r2SCAN predicts that ZnS (R3m) (remark: without LO-TO splitting) has a top optical phonon of 340 cm⁻¹. Experimentally, ZnS (F-43m) has a highest zone-centre phonon of 276.9 cm⁻¹ (inelastic neutron scattering at room temperature).

PBEsol gives CsSnTeS2 (P1) (remark: without LO-TO splitting) a top optical phonon of 439 cm⁻¹.